rhombohedral ZnGaAsS in #160, in the CdGaAsS lattice
functional: DFT (r2SCAN)
mean nearest-neighbour distance: 2.473 Å
mean distance d_avg of the 4 nearest atoms from the Zn site: 2.511 Å

orthorhombic CrNb2CN2 in #71
functional: r2SCAN+rVV10
formation energy per atom: -0.9 eV atom⁻¹

cubic Pd2AuSn in #225
functional: hybrid DFT (HSE06)
calculated electronic band gap: 0.0 eV

ilmenite-type ZnSiO3 in R-3, -0.75% uniaxial strain along [1-100]
functional: DFT (r2SCAN)
E_strained − E_unstrained: 0.566 meV/atom
σ (uniaxial, tension positive): -2.671 GPa

hexagonal ZnO in #186, (11-20) in-plane biaxial strain of +1%
functional: GW (G₀W₀@r2SCAN)
calculated electronic band gap: 2.2 eV
expt.: unstrained ZnO (wurtzite, P63mc): band gap 3.2 eV

rhombohedral Ag3TiF7 in #160
functional: DFT (r2SCAN)
ε∞ (isotropic average): 3.447
long-wavelength index of refraction (isotropic average): 1.857

TiSi2-type TiGe2, uniaxial strain ε = -1% along [001]
functional: DFT (LDA)
remark: without LO-TO splitting
highest optical phonon frequency at Γ: 335 1/cm

tetragonal BaAg2SiSe4 in #121, biaxially strained by +1.5% in the (001) plane, cell otherwise fixed
functional: HISS
wavenumber of the lowest-lying optical phonon at the Brillouin zone centre (negative if imaginary): 22.18 1/cm

Y3InO in Pm-3m
functional: SG4
electronic DOS in a window of about ±0.2 eV centered on the Fermi energy: 0.562 states/eV per atom
isotropic shear modulus μ (Hill approximation): 53.05 GPa
Hill-averaged Young's modulus: 132.6 GPa
c11: 158.1 GPa
c12: 53.25 GPa
c44: 53.47 GPa

orthorhombic Hg2Cd3SSe4 in #44
functional: Stillinger-Weber (force field)
V/N: 27 Å3/atom

tetragonal BaMg3La2 in #123, -4.5% strain along [110], no Poisson relaxation
functional: r2SCAN+D3(BJ)-ATM+SOC
electronic DOS in a window of about ±0.2 eV centered on the Fermi energy: 0.870 states/eV per atom
E_strained − E_unstrained: 14.05 meV/atom
σ (uniaxial, tension positive): -3.039 GPa

tetragonal Pb3Zn2Te5 in #119
functional: hybrid DFT (HSE06)
calculated smallest valence-to-conduction band gap at the same k-point: 1.136 eV

MoReS3Te in P3m1
functional: r2SCAN+D3(BJ)
remark: without LO-TO splitting
highest optical phonon frequency at Γ: 461 1/cm

orthorhombic SnHg2ZnTe4 in #25
functional: hybrid DFT (HSE06)
me*: 0.18 m_0

tetragonal LaRu2GeSi in #107
functional: AM05
V/N: 18 Å3/atom

monoclinic Cs2Mg2SnTe4 in #12
functional: MS0
hole conductivity effective mass (directional harmonic mean): 0.795 m_0

orthorhombic ScPdIn in #63
functional: DFT (LDA)
formation energy per atom: -0.8 eV atom⁻¹

trigonal Fe7Al2 in #164
functional: DFT (r2SCAN)
electronic DOS in a window of about ±0.2 eV centered on the Fermi energy: 0.495 states/eV per atom
spin polarization near the Fermi level: -40.35 %
max. atomic spin moment ms: 2.663 μ_B

rhombohedral NaYS2 in #166
functional: PET-OMAD-S (machine-learned potential)
V/N: 22 Å3/atom
expt.: volume 22.49 Å³/atom (302 K, diffraction)

hexagonal VP in #187
functional: PBEsol+DMFT
maximum dynamically screened moment of a d shell in the paramagnetic state: 0.102 μ_B
max. instantaneous d moment: 1.837 μ_B
quasiparticle mass renormalisation: 1.229

Ge3TeSe8 in R-3m
functional: hybrid DFT (HSE06)
remark: doubtful: it includes the strain energy of another functional's geometry
formation energy per atom: -0.1 eV atom⁻¹

monoclinic MgZnP in #12
functional: hybrid DFT (HSE06)
calculated smallest valence-to-conduction band gap at the same k-point: 1.593 eV

cubic Hf3WC4 in #221
functional: DFT (r2SCAN)
Poisson's ratio (Voigt–Reuss–Hill average): 0.212
speed of sound (longitudinal, polycrystalline): 6.411 km/s
polycrystalline shear wave velocity: 3.877 km/s
Debye temperature (elastic): 560.6 K

rhombohedral RbRhS2 in #166
functional: DFT (PBEsol)
wavenumber of the lowest-lying optical phonon at the Brillouin zone centre (negative if imaginary): 84.04 1/cm